DFT results

HSE gives PtAuNiGa (P4/nmm) a ΔH_f of -0.32 eV per atom.

PBEsol+DMFT gives TaRhCoZn (F-43m, no. 216) (+3.6% biaxial strain in the (110) plane, other dimensions held) a calculated band gap E_g of 0.00 eV.

GGA-PBEsol gives InAl2PSb2 (Cm, no. 8) a m_h* (harmonic average over directions) of 0.358 m₀.

r²SCAN gives Ta2NbGa2 (P4/mbm, no. 127) an a-axis lattice constant of 6.875 Å, a c-axis length of 3.499 Å, a density of 11.93 g cm⁻³ and a mean nearest-neighbour (NN) spacing of 2.564 Å.

HSE gives KPrS2 (R-3m, no. 166) a calculated band gap E_g of 0.00 eV.

GGA-PBEsol predicts that CuGa4MnSe8 (R3m, no. 160) (+1.5% biaxial strain in the (0001) plane) has a net spin moment of 0.26 μB per atom.

r²SCAN predicts that TiFeB2 (P2_1/c, no. 14) has a net spin moment of 0.54 μB per atom.

LDA predicts that L12 AgCu3 (on the lattice of PdCu3) (remark: doubtful: the k-mesh, or the interpolation on it, may be too coarse) has an average DOS within approximately ±0.2 eV of the Fermi level of 0.325 states/eV per atom and an average Fermi velocity of 8.849 10⁵ m/s.

GGA-PBEsol predicts that Zr6AgAu (Pm-3) has an average volume per atom of 20.4 Å3/atom.

HSE gives In2Si2O7 (Fd-3m) an average volume per atom of 9.5 Å3/atom. Experiment gives In2Si2O7 (C2/m) a volume of 11.89 Å³/atom (300 K, diffraction).

WC gives CuAsN2 (P1, no. 1) (remark: doubtful: it includes the strain energy of another functional's geometry) a ΔH_f of 0.49 eV per atom.

MS2 gives MoRuCoSi3 (Pmm2, no. 25) a calculated band gap E_g of 0.00 eV.

HSEsol gives Sc2GaSb (Cmcm) a calculated band gap E_g of 0.00 eV.

GGA-PBEsol predicts that Dy2CuO4 (I4/mmm, no. 139) has an a-axis lattice constant of 3.832 Å, a c-axis length of 11.43 Å, a density of 8.960 g cm⁻³ and a mean nearest-neighbour (NN) spacing of 2.100 Å.

HSE06+D3 predicts that C8H12N4 (P-1) has a calculated lowest direct bandgap of 4.923 eV.

HSE06+D3(BJ) predicts that Hf2Pt2S6TeSe (P1, no. 1) (on the lattice of Ti2Pt2S6TeSe) has a calculated lowest direct bandgap of 1.129 eV.

r²SCAN predicts that Mg6Pd8ZnCd (Cmmm, no. 65) has an average volume per atom of 15.6 Å3/atom.

HSE gives Ag2As2S7 (C2/m, no. 12) an average DOS within approximately ±0.4 eV of the Fermi level of 0.336 states/eV per atom.

GGA-PBEsol predicts that Hg3PI3 (Pm) has a conduction-band effective mass of 0.10 m₀.

SOGGA gives MgCdTe2 (Amm2, no. 38) (+3% uniaxial strain along [010]) a calculated lowest direct bandgap of 1.401 eV.

PET-OMat-S (machine-learned potential) gives NaLa2TlSe4 (P2/m) a softest optical mode frequency at q = 0 (negative if unstable) of 41.82 1/cm.

r²SCAN predicts that HfTi2Ga4 (Immm) (at 8 GPa) has an average volume per atom of 15.5 Å3/atom.

MACE-MPA-0 (machine-learned potential) gives Fe2PtCu2Ni2 (C2/m) a Hill-averaged shear modulus G_H of 68.49 GPa, an E_VRH of 181.4 GPa, an isotropic Poisson ratio (VRH) of 0.325, a longitudinal acoustic velocity (polycrystalline average) of 4.985 km/s, a transverse sound velocity v_t of the polycrystalline aggregate of 2.540 km/s and a θ_D^el of 366.9 K.

QSGW gives Nb2O5 (P-1, no. 2) (at 12 GPa) a calculated band gap E_g of 4.25 eV. When Nb2O5 (phase not stated) at ambient pressure is measured, the band gap is 3.4 eV (approximate).